Computed values

r²SCAN+D3(BJ)-ATM run on MoNbCN (space group P21/m) finished: average volume per atom = 10.8 Å3/atom
DFT-r2SCAN run on Sc2ZnSnO6 (space group R3) finished: average volume per atom = 11.6 Å3/atom
PET-OMAD-S (machine-learned potential) run on Ca2MgIn3Zn6 (space group I4mm) finished: average volume per atom = 20.4 Å3/atom
DFT-r2SCAN run on Cs3Au2I (space group Immm) finished: average volume per atom = 52.0 Å3/atom
SG4 run on BaNiCu (space group P-6m2) finished: average volume per atom = 22.1 Å3/atom
DFT-HSE06 run on Hf6Nb2CrIn3 (space group Cmmm) finished: average volume per atom = 20.4 Å3/atom
HISS run on PtPd2Al (space group I4/mcm) finished: average volume per atom = 14.4 Å3/atom
DFT-PBEsol run on LiF (space group Fm-3m), +1.6% biaxial strain in the (110) plane finished: average volume per atom = 8.2 Å3/atom; vs lab value: unstrained LiF (Fm-3m): volume 8.17 Å³/atom (diffraction)
PET-OMat-S+D3(BJ) (machine-learned potential) run on Ba2IBr3 (space group P-4m2) finished: average volume per atom = 40.3 Å3/atom
DFT-r2SCAN run on RhAu2Zn4 (space group I4/mmm) finished: average volume per atom = 16.0 Å3/atom
CHGNet 0.3.0 (machine-learned potential) run on InAl2BN4 (space group P-42m), (001)-plane biaxial strain: +2% finished: average volume per atom = 10.6 Å3/atom
DFT-HSE06 run on MgS (space group P42/mnm) finished: average volume per atom = 23.7 Å3/atom; vs lab value: MgS (Fm-3m): volume 17.61 Å³/atom (diffraction)